DFT results

Calculations on Mg7Hg8NiO16 (C2/m) with r²SCANh yield a cell volume per atom of 13.2 A^3/atom.
Calculations on AlSiCN (P3m1) with PBEsol yield a cell volume per atom of 10.4 A^3/atom.
With r2SCAN, we obtain for Er6MnBi2 (P-62m) a cell volume per atom of 27.8 A^3/atom.
Calculations on SrCa3O4 (Cmmm) with r2SCAN yield a cell volume per atom of 14.6 A^3/atom.
Calculations on Cr8Hf7MoF48 (I4/mmm) with PBE0 yield a cell volume per atom of 17.4 A^3/atom.
With r2SCAN, we obtain for Hf3IrCu2 (P-3m1) a cell volume per atom of 16.9 A^3/atom.
Calculations on Sr23CuNb4O32 (Cm) with r2SCAN yield a cell volume per atom of 17.3 A^3/atom.
Calculations on NiBeP (Pnma) with r2SCAN yield a cell volume per atom of 11.4 A^3/atom.
Calculations on Cs4MgBr6 (R-3c) with r²SCAN+rVV10 yield a cell volume per atom of 39.4 A^3/atom.
With r2SCAN, we obtain for ZrTa3C4 (Pm-3m) a cell volume per atom of 11.5 A^3/atom.
Calculations on Ba8ZrW16O51(TeO3)7 (Cm) with r2SCAN yield a cell volume per atom of 14.9 A^3/atom.
Calculations on Y2Ru (Pnma) with r2SCAN yield a cell volume per atom of 24.1 A^3/atom.
With r2SCAN, we obtain for Mo2C (P-31m) a cell volume per atom of 12.4 A^3/atom.
With r2SCAN, we obtain for Sc11Ga20WO48 (F222) a cell volume per atom of 10.6 A^3/atom.
Calculations on Ba(BrO3)2 (Fdd2) with r²SCAN+rVV10 yield a cell volume per atom of 17.6 A^3/atom. Measurements on Ba(BrO3)2 (C2/c) find a volume of 17.99 Å³/atom (diffraction).
Calculations on Cu8HgMn7O16 (P-1) with r²SCAN+U yield a cell volume per atom of 12.0 A^3/atom.
With r2SCAN, we obtain for Ca2PtSi (P21/m) a cell volume per atom of 24.6 A^3/atom.
Calculations on Zr2NTe (P6_3/mmc) with r2SCAN yield a cell volume per atom of 17.7 A^3/atom.
With r²SCAN+rVV10, we obtain for CsDyW2O8 (Pccm) a cell volume per atom of 15.8 A^3/atom.
Calculations on Sc2Mo (P2_1/m) (without spin polarization) with r2SCAN yield a cell volume per atom of 20.7 A^3/atom.
With r2SCAN, we obtain for NdTa2N4 (Pnma) a cell volume per atom of 12.2 A^3/atom.
Calculations on Ba7Ca(O2)8 (Cm) with PBE0 yield a cell volume per atom of 16.3 A^3/atom.
Calculations on Tl2Pb2Se3 (C2/m) with r²SCAN+rVV10 yield a cell volume per atom of 30.4 A^3/atom.
Calculations on Zn8GaSi7Sb16 (I-4) with HSEsol yield a cell volume per atom of 26.9 A^3/atom.
With r2SCAN, we obtain for Ca2Cu2HfS5 (C2/m) a cell volume per atom of 19.3 A^3/atom.
With r2SCAN, we obtain for Mn3N (P6_322) a cell volume per atom of 11.8 A^3/atom.
With r²SCAN+rVV10, we obtain for CsMo6Te7 (R-3) a cell volume per atom of 27.9 A^3/atom.
Calculations on W8Cr (I4/mmm) with PBEsol yield a cell volume per atom of 15.3 A^3/atom.
Calculations on Sr7PbW16O48 (C2/m) with r²SCAN+U yield a cell volume per atom of 14.4 A^3/atom.
With r2SCAN, we obtain for RbCu2TaTe4 (Ama2) a cell volume per atom of 32.1 A^3/atom.
With r2SCAN, we obtain for Sr2Pd2Pt2P3 (I-4m2) a cell volume per atom of 18.9 A^3/atom.
With r2SCAN, we obtain for BaCu2SnSe4 (Ama2) a cell volume per atom of 26.7 A^3/atom. Measurements on it find a volume of 26.37 Å³/atom (298 K, diffraction).